| formula | space group | case | method | remark | result | expt. |
|---|---|---|---|---|---|---|
| ordered Hf0.4Ti0.6N | Immm | biaxial ε∥ = +1.5%, (010) plane | DFT-PBEsol | - | a-axis length 3.113 angstrom; b-axis length 4.326 angstrom; unit-cell edge length c 15.53 angstrom; calculated density 9.064 g/cm3; mean NN distance 2.150 angstrom; shortest Hf–neighbor distance in the first coordination shell 2.163 angstrom | - |
| Sn4C3Ge | P3m1 | uniaxially strained by +1.5% along [0001] | r²SCAN+rVV10 | - | calculated energy band gap 0.00 eV | - |
| InSe | - | free-standing 2D crystal, +3% in-plane biaxial strain | PBE+D3(BJ) | - | calculated direct band gap 1.252 eV | - |
| MnFePtNi5 | Immm | - | DFT-PBEsol | - | cell volume per atom 11.4 Å³/atom | - |
| HfTi3 | P4/mmm | +6.75% shear strain between [110] and [001] | PET-OMAD-S (machine-learned potential) | without LO-TO splitting | highest-frequency Γ mode without LO–TO splitting 236 cm-1 | - |
| GeInSbSe4 | R3m | - | PBE+D3(BJ) | - | cell volume per atom 24.1 Å³/atom | - |
| Mn3Fe5 | Im-3m | - | PET-OMat-S (machine-learned potential) | - | E_f 0.07 eV atom⁻¹ | - |
| ZnAl2 | P-3m1 | -1% biaxial strain in the (0001) plane | DFT-PBE | doubtful: the k-mesh, or the interpolation on it, may be too coarse | unit-cell edge length c 7.013 angstrom; calculated density 4.170 g/cm3; maximum distance from Zn to its first-shell neighbors 2.829 angstrom; out-of-plane strain ε⊥ for the (0001) orientation 0.314 % | - |
| Li8TiGeO8 | Amm2 | - | PBEsol+U | doubtful | harmonic mean of the directional hole effective masses 2.946 m0 | - |
| GdGaBi2 | I-42d | - | PBE+U | - | E_f -0.44 eV atom⁻¹ | - |
| Al4PAs2Sb | Aem2 | - | DFT-PBEsol | doubtful | harmonic mean of the directional hole effective masses 0.237 m0 | - |
| ilmenite-type MnNiO3 | - | - | DFT (r2SCAN) | not the ground state | harmonic mean of the directional hole effective masses 1.731 m0; largest single-site spin moment (m_max) 3.022 μ_B | ordered moment 2.2 μB (for Mn, neutron diffraction) |
| SnSrTi2O6 | Fm-3m | - | MACE-MPA-0 (machine-learned potential) | - | E_f -2.83 eV atom⁻¹ | - |
| GeSi2O6 | C222 | -0.75% biaxial strain in the (001) plane | hybrid DFT (HSE06) | - | calculated direct band gap 6.600 eV | - |
| Hf5AlSiC3 | R3m | +2% biaxial strain in the (0001) plane, other dimensions held | SevenNet-0 (machine-learned potential) | - | energy relative to the unstrained structure 13.05 meV per atom; average in-plane normal stress (+ tensile, − compressive) 6.447 GPa | - |
| WS3 | Pm-3m | - | DFT-PBEsol | - | DOS near EF (about ±0.2 eV) 0.624 states/eV per atom; Fermi-surface average of vF 5.484 10⁵ m/s | - |
| cubic double perovskite Ba2ScTaO6 | - | - | LAK | - | E_f -3.57 eV atom⁻¹ | - |
| BiSb3Te6 | - | free-standing 2D crystal | DFT (LDA) | - | electron affinity 4.72 eV | - |
| ordered Si0.5Ge0.25Sn0.25 | P-4m2 | biaxial ε∥ = -1%, (001) plane | DFT-PBEsol | without LO-TO splitting | highest-frequency Γ mode without LO–TO splitting 379 cm-1 | - |
| orthorhombic-I HfO2 | Pbca | biaxial ε∥ = +0.8%, (100) plane | DFT-PBEsol | - | cell volume per atom 11.4 Å³/atom | unstrained HfO2 (Pbca): volume 11.04 Å³/atom (diffraction) |
| Nb2CGe MAX phase | P6_3/mmc | - | LAK | doubtful: it includes the strain energy of another functional's geometry | E_f -0.56 eV atom⁻¹ | - |
| K2TaNbO6 | P4/mmm | - | DFT-PBEsol | - | cell volume per atom 12.7 Å³/atom | - |
| InAlP2 | P-6m2 | - | DFT-PBEsol | doubtful | DOS near EF (about ±0.2 eV) 0.263 states/eV per atom | - |
| ordered Hf0.5Zr0.5O2 | P4/mmm | - | DFT (LDA) | - | calculated direct band gap 3.102 eV | - |